DFT results

Within DFT-LDA, hexagonal W2MoN3 (P-6m2) is found to have a volume of 9.9 Å³/atom.
monoclinic NaFeSn2O6 (C2/c) (collinear AFM, moments changing sign from one (001) plane to the next) was studied in r²SCAN, where its volume equals 13.8 Å³/atom.
Within GGA-PBE, monoclinic LuTaO4 (P2/c) is found to have a volume of 12.6 Å³/atom. Experiment gives LuTaO4 (P2/c) a volume of 11.92 Å³/atom (diffraction).
Within GGA-PBEsol, tetragonal TiNbO4 (I-4m2) (uniaxially strained by -0.8% along [110]) is found to have a volume of 12.1 Å³/atom.